S substituting for N (next to 6 W) in V2W3C2N3 in P3m1 (1 in 12) was studied in DFT-HSE06, where its DOS near EF (about ±0.4 eV) equals 0.207 states/eV per atom.
Within DFT-PBEsol, Ba2LaRuO6 in Fm-3m (remark: not the ground state) is found to have an average volume per atom of 15.4 Å³/atom. In the lab, Ba2LaRuO6 (P-1) shows a volume of 15.59 Å³/atom (diffraction).
Within DFT-r2SCAN, a Ge dopant on an O site in CuO in P4_2/mmc (12.5% Ge substitution) is found to have a DOS near EF (about ±0.4 eV) of 0.479 states/eV per atom.
Au4Sn2Bi3(010) surface in C2/m (slab thickness = 6.3 Å) was studied in DFT-HSE06, where its DOS near EF (about ±0.2 eV) equals 0.316 states/eV per atom.
A neutral Cu self-interstitial in AuCu6Sn5 in P-6m2 (36-atom supercell, elemental reference states) was studied in r2SCAN+SOC (remark: doubtful: it includes the strain energy of another functional's geometry), where its E_form equals -0.77 eV.
Within DFT-HSE06, YV6Sn6 in P6/mmm is found to have a DOS near EF (about ±0.4 eV) of 0.379 states/eV per atom.
Within DFT-r2SCAN, Zr5MnSb2 in I4/mcm is found to have a DOS near EF (about ±0.4 eV) of 0.801 states/eV per atom, a spin polarization near the Fermi level of 27.41 % and a maximum local spin moment of 3.149 Bohr magnetons.
Within DFT-r2SCAN, neutral antisite Ca on the La sublattice in CaLa4Se5 in I4/m (cell size N_atoms = 30) is found to have an average nearest-neighbor outward relaxation at the defect site of -0.069 Å and a largest host-atom relaxation distance of 0.090 Å.
Within DFT-HSE06, a neutral As vacancy (site 3 of 5) in In6As5Sb in C2 (36-atom cell, from the pure elements) (remark: doubtful: it includes the strain energy of another functional's geometry) is found to have an E_form of 2.92 eV.
Within r2SCAN+D3(BJ), Zr substituting for W in 2H-WS2 in P63/mmc (1 in 8) is found to have a calculated largest gap near EF of 0.441 eV and a calculated HOMO-LUMO gap of 0.000 eV. Experimentally, undoped WS2 (P63/mmc) has a band gap of 1.35 eV (indirect).
A neutral Sc vacancy (site 3 of 3) in Sc5AuAl4 in P4/mmm (40-atom cell) was studied in DFT (LDA), where its DOS near EF (about ±0.4 eV) equals 0.639 states/eV per atom.
ordered HfS1.2Se0.8 in C2/m was studied in r2SCAN+D3(BJ) (remark: doubtful), where its effective mass of electrons equals 0.58 m_0.
Within DFT-PBEsol, a (110) slab of ScZrPtPd (t ≈ 9 Å, outermost Pd atoms replaced with Cu) is found to have a DOS near EF (about ±0.2 eV) of 0.895 states/eV per atom.
Within DFT-HSE06, an As dopant on a S site (site 4 of 5) in MgZn5S5Se in R3m (1 of 20 replaced) is found to have a calculated largest gap near EF of 1.940 eV, a calculated HOMO-LUMO gap of 0.000 eV, a total magnetic moment per cell of 1 Bohr magnetons and a maximum local spin moment of 0.359 Bohr magnetons.
TiMo7 in R-3m was studied in HSEsol, where its DOS near EF (about ±0.4 eV) equals 0.405 states/eV per atom.
Within optB86b-vdW, SrTa4O11 in P6322 (remark: doubtful: it includes the strain energy of another functional's geometry) is found to have a formation energy per atom of -3.17 eV/atom.
Within DFT-PBEsol, a neutral vacancy on the As sublattice (site 2 of 2) in Ga4NAs3 in Amm2 (cell size N_atoms = 32) is found to have a DOS near EF (about ±0.4 eV) of 0.113 states/eV per atom.
Within DD-r2SCANH, Cl substituting for I in Ba4N2HI in R-3m (1 in 4) is found to have a calculated largest gap near EF of 2.374 eV and a calculated HOMO-LUMO gap of 2.374 eV.
Within DFT-PBEsol, a Hg dopant on an In site in Ir3InB in R-3m (1 of 7 replaced) is found to have a DOS near EF (about ±0.4 eV) of 0.414 states/eV per atom.
Within DFT-HSE06, Si substituting for Mo in cubic perovskite BaMoO3 in Pm-3m (1 in 8) (remark: doubtful) is found to have an energy of substitution of -0.96 eV.
Within r2SCAN+rVV10, ZrTa2C(100) surface in Cmmm (slab thickness = 4.8 Å) (remark: doubtful: it includes the strain energy of another functional's geometry) is found to have a γ_surf of 2.52 J m⁻².
Within DFT-PBEsol, MnNiCu2(100) surface in I-4m2 (slab thickness = 3.6 Å) is found to have a calculated Eg of 0.00 eV.
Within DFT-PBEsol, EuIrSn2(010) surface in Cmcm (slab thickness = 5.5 Å) is found to have a mean NN distance of 2.845 Å, a separation of the film's two opposite outermost atomic planes of 3.596 Å and a minimum interatomic distance of 2.745 Å.
Ti5Mo3Al4N4 in P3m1 was studied in PET-OMat-S (machine-learned potential), where its shear modulus (VRH average) equals 104.6 GPa, its Hill Young's modulus EH equals 259.0 GPa, its elastic modulus C11 equals 289.4 GPa, its elastic modulus C12 equals 83.50 GPa, its elastic modulus C13 equals 110.4 GPa and its elastic modulus C33 equals 297.2 GPa.